{"compound": "Cu4TiSe4", "space_group": "I-42m", "system": "at 300 kelvin", "method": "r2SCAN meta-GGA", "median MFP of heat-carrying phonons [nm]": 110, "median phonon group velocity (heat-carrying modes) [km s⁻¹]": 2.2, "median τ_ph (heat carriers) [ps]": 44}
{"compound": "NbO2F", "space_group": "Cc", "method": "r2SCAN meta-GGA", "static dielectric constant κ": 49.8, "expt.": "NbO2F (alloy, Pm-3m): static permittivity = 80 (film, impedance analyser)"}
{"compound": "MgBr2·2H2O", "space_group": "C2/m", "method": "r2SCAN+rVV10", "remark": "without LO-TO splitting", "highest-frequency Γ mode without LO–TO splitting [cm^-1]": 3588}
{"compound": "6H-SiC", "space_group": "P63mc", "system": "electrons", "method": "PBEsol on HSE06 bands", "300 K effective mass for conductivity in the a direction [mₑ]": 0.36, "conductivity effective mass along the c axis at room temperature [mₑ]": 3.4}
{"compound": "Y2Ru2O7 pyrochlore", "system": "at 300 kelvin", "method": "r2SCAN meta-GGA", "median MFP of heat-carrying phonons [nm]": 110, "median phonon group velocity (heat-carrying modes) [km s⁻¹]": 3.7, "median τ_ph (heat carriers) [ps]": 24}
{"compound": "CuMnCr4S8", "space_group": "F-43m", "method": "r2SCAN meta-GGA", "Cu RMS displacement per axis at 298 K [Å]": 0.097, "Mn RMS displacement per axis at 298 K [Å]": 0.088, "Cr RMS displacement per axis at 298 K [Å]": 0.081, "S RMS displacement per axis at 298 K [Å]": 0.083}
{"compound": "BaPdF4", "space_group": "I4/mcm", "method": "r2SCAN meta-GGA", "high-frequency relative permittivity": 2.62, "ε_0 − ε_∞": 3.63, "index of refraction": 1.62, "n_max − n_min": 0.038, "electronic zero-frequency reflectivity R(0)": 0.056, "electronic polarisability [Å³ per formula unit]": 8.70}
{"compound": "gamma-K2CO3", "method": "r2SCAN meta-GGA", "α_e": 4.24, "e⁻ polaron binding energy [meV]": 180, "polaronic electron mass [mₑ]": 1.7, "valence-band Fröhlich constant": 14.9, "average LO phonon energy [meV]": 40}